DFT results

compound  space group  system  lab value  functional  remark  result
thortveitite-type In2Si2O7  -  +2% biaxial strain parallel to (001)  unstrained In2Si2O7 (C2/m): volume = 11.89 Å³/atom (300 K, diffraction)  GGA-PBE  -  volume 13 Å³ per atom
trigonal NiCrSe2  P-3m1, trigonal  at a pressure of 2.5 GPa  -  GGA-PBE  -  calculated band gap 0.0 eV
orthorhombic TiZrSr2O6  Amm2, orthorhombic  -  -  LDA+U  doubtful  mean electron effective mass 0.70 electron masses
TiSn3S3Se5  P3m1  +1% biaxial strain in the (0001) plane, other dimensions held  -  PBE+D3(BJ)  -  energy relative to the unstrained cell 2.016 meV/atom; mean in-plane stress, positive in tension 1.411 GPa
MgSc2C2  P-6m2  +1% biaxial strain in the (0001) plane, other dimensions held  -  GGA-PBE  without LO-TO splitting  highest zone-center phonon frequency 574 cm⁻¹
CaF2-type CoSi2  -  +3% [111] uniaxial strain  unstrained CoSi2 (C1, Fm-3m): a = 5.35 Å; unstrained CoSi2 (CaF2 type, Fm-3m): density = 4.92 g/cm³  GGA-PBE  -  lattice constant a 5.383 Å; density 4.908 g/cm³; mean distance to the nearest neighbour 2.324 Å; shortest distance from Co to its first shell of neighbours 2.324 Å; longest distance from Co to its first shell of neighbours 2.352 Å; mean transverse strain -0.894 %
orthorhombic NiFe3B2  Fmm2, orthorhombic  -1% biaxial strain parallel to (001)  -  GGA-PBEsol  -  density of states within about 0.2 eV of the Fermi level 0.796 states/eV per atom; spin polarisation near the Fermi level -10.62 %; largest spin moment on one atom 1.766 μB
w-BN  P63mc, hexagonal  -  BN (hexagonal, P63/mmc): Young's modulus = 84 GPa (ceramic, hot-pressed, parallel direction); BN (zincblende, F-43m): shear modulus = 399 GPa (single crystal, Brillouin scattering)  LDA  -  shear modulus (Hill average) 405.3 GPa; Young's modulus (Hill average) 905.4 GPa
trigonal W2S3Te  P3m1, trigonal  +0.5% [1-100] uniaxial strain  -  rev-vdW-DF2  -  hole mass (harmonic mean over directions) 0.854 m_e; energy relative to the unstrained cell 0.279 meV/atom; uniaxial stress, positive in tension 1.009 GPa
Al3InAs4  P-43m  on the lattice of InGa3As4  -  GFN1-xTB (tight binding)  without LO-TO splitting  highest zone-center phonon frequency 314 cm⁻¹
AgCuAu2Sn2  Immm  -  -  revTPSS  -  density of states within about 0.2 eV of the Fermi level 0.357 states/eV per atom
monoclinic TaPO  P21/c, monoclinic  -  -  r²SCAN  -  density 8.753 g/cm³; mean distance to the nearest neighbour 2.155 Å; lattice constant a 5.840 Å; lattice constant b 5.643 Å; lattice constant c 5.304 Å; β of the conventional cell 98.31 °
trigonal GaInNAs  P3m1, trigonal  -  -  optB88-vdW  doubtful  elastic constant C44 23.22 GPa; Poisson's ratio (Hill average) 0.327; longitudinal speed of sound in a polycrystal 4.219 km/s; transverse speed of sound in a polycrystal 2.141 km/s; elastic Debye temperature 262.9 K
hexagonal ZnSiN2  P-6m2, hexagonal  -  -  rev-vdW-DF2  -  formation energy 0.4 eV per atom
tetragonal AlInPI  P4mm, tetragonal  -  -  MACE-MPA-0 (machine-learned potential)  doubtful: it includes the strain energy of another functional's geometry  formation energy 0.0 eV per atom
Ti4VCN4  Immm  -  -  GFN1-xTB (tight binding)  -  bulk modulus 249 GPa
rhombohedral AlGa2InO6  R3, rhombohedral  +1% biaxial strain parallel to (0001)  -  HSE06@PBE  -  calculated smallest direct gap 3.955 eV
rhombohedral Bi2GaIn  R3m, rhombohedral  -  -  LDA  -  calculated band gap 0.0 eV
Al2SeS  R3m  -  -  optB88-vdW  without LO-TO splitting  highest zone-center phonon frequency 470 cm⁻¹
MnBr2  -  sheet, +0.5% biaxial strain in its plane  -  GGA-PBEsol  -  largest spin moment on one atom 4.304 μB; energy relative to the unstrained cell 0.211 meV/atom; mean in-plane stress, positive in tension 0.217 N/m
Ga2PAs  Pmn21  +2% biaxial strain in the (001) plane, other dimensions held  GaP0.5As0.5 (alloy, F-43m): smallest direct gap = 2.04 eV (polycrystal, 1e+17 carriers per cm³, 300 K, electroreflectance)  mBJ  -  calculated smallest direct gap 1.837 eV
trigonal SiTe2  P-3m1, trigonal  -  -  PBE+D3(BJ)  -  volume 26 Å³ per atom
ScSb3Se2Te4  -  sheet, uniaxial strain εyy = +4.8%, y in-plane and ⊥ shortest lattice vector  -  GGA-PBEsol  -  calculated band gap 0.7 eV
orthorhombic Al2In2P3Sb  Cmm2, orthorhombic  ordered variant in P2  -  GGA-PBEsol  -  lattice constant a 8.293 Å; lattice constant b 8.205 Å; lattice constant c 5.833 Å; density 4.169 g/cm³; mean distance to the nearest neighbour 2.470 Å